With r²SCAN+D3(BJ), we obtain for GaSSeTl (P6$_{3}$mc) an average volume per atom of 25.7 Å^3/atom.
With PBEsol, we obtain for double perovskite barium magnesium tungstate (Fm$\bar{3}$m) an average volume per atom of 13.2 Å^3/atom. In the lab, it shows a volume of 13.35 Å³/atom (diffraction).